DFT results

With HISS, we obtain for Mg4Sc6HfZr (I4/mmm) (+1% isotropic strain within the (001) plane) a calculated E_g of 0.00 eV. Calculations on Ba4CuAgAu2O8 (I4/mmm) (at a pressure of 5 GPa) with DFT-PBEsol yield a volume per atom of 16.2 Å^3/atom. With DFT-PBEsol, we obtain for Mg3NiAu2 (P4/mmm) a calculated E_g of 0.00 eV. Calculations on Hf3PtS8 (P-3m1) with rSCAN yield a hole effective mass m_h* harmonically averaged over directions of 1.109 m_e. Calculations on BaCaMnCoO5 (I4/mmm) with DFT-PBEsol yield a D(E) averaged from about 0.4 eV below to about 0.4 eV above E_F of 0.457 states/eV per atom, a degree of spin polarisation around E_F of -34.72 % and a maximum spin magnetic moment on a single atom of 2.997 μ_B. Calculations on CuCd2GaS4 (Pmn21) (on the lattice of CuCd2GaSe4) with hybrid DFT (HSE06) yield an absorption edge at α = 10 μm⁻¹ of 3.112 eV, an optical reflectivity at a wavelength of 589 nm of 19.46 %, an index of refraction at 589 nm of 2.529, an index of refraction at 193 nm of 2.074 and an extinction coefficient k at 193 nm of 1.567. With PET-OMAD-S (machine-learned potential), we obtain for Pb3HgTe4 (P1) a formation energy of -0.27 eV per atom. With optB88-vdW, we obtain for Ge6HfSe8 (R-3) (remark: doubtful: it includes the strain energy of another functional's geometry) a formation energy of -0.43 eV per atom. With hybrid DFT (HSE06), we obtain for RbIF6 (R-3m) a calculated E_g of 5.03 eV. Calculations on SrAuSe2 (C2/m) with DFT-PBEsol yield a hole effective mass m_h* harmonically averaged over directions of 0.599 m_e. With DFT-PBEsol, we obtain for CaAu4In2Sn (R-3m) a volume per atom of 20.8 Å^3/atom. With r²SCAN+D3(BJ), we obtain for WO2 (Fm-3m) a ρ_calc of 12.13 g/cm3, a mean nearest-neighbour distance of 2.125 Å, a lattice parameter along the a axis of 4.908 Å and a d_min(W–any atom) of 2.125 Å. In the lab, WO2 (P21/c) shows a density of 11.05 g/cm³. With SevenNet-0 (machine-learned potential), we obtain for VNiBi (P6_3/mmc) (remark: not the ground state) a formation energy of 0.25 eV per atom. Calculations on YCr3Ni2 (P6/mmm) with RPA@PBEsol (remark: doubtful: it includes the strain energy of another functional's geometry) yield a formation energy of 0.12 eV per atom. With v2-sregTM, we obtain for Ti4InSiN2 (P-6m2) a calculated E_g of 0.00 eV. With PET-OMat-S (machine-learned potential), we obtain for Ni3In (I4/mmm) a volume per atom of 13.0 Å^3/atom. With DFT (r2SCAN), we obtain for Ta3W2CN4 (P3m1) a volume per atom of 10.6 Å^3/atom. Calculations on full-Heusler MnCo2Ge (+3% isotropic strain within the (001) plane) with DFT-PBEsol yield an orbital magnetic moment μ_L of the most magnetic species of 0.015 μ_B, a strain energy of 16.46 meV per atom and a ⟨σ_∥⟩ (tension positive) of 7.807 GPa. Calculations on Y2Co4Si3P (P4mm) (uniaxial [110] strain of +2%) with DFT (r2SCAN) yield a volume per atom of 14.4 Å^3/atom. With DFT-PBEsol, we obtain for YScTe (P4/nmm) a volume per atom of 24.1 Å^3/atom. With v2-sregTM, we obtain for GaAl3BN5 (Cm) a conduction-band effective mass of 0.40 m_e. Calculations on CdHg4S2Se3 (Imm2) with DFT-PBEsol yield a volume per atom of 27.3 Å^3/atom. Calculations on NdRh6Ge4 (P-6m2) (at 16 GPa) with BLYP yield a D(E) averaged from about 0.4 eV below to about 0.4 eV above E_F of 0.384 states/eV per atom. With hybrid DFT (HSE06), we obtain for Ga2AlN3 (C222_1) a calculated E_g of 3.84 eV. As measured, Ga2AlN3 (alloy, P63mc) has a band gap of 4.09 eV (film, photoluminescence peak).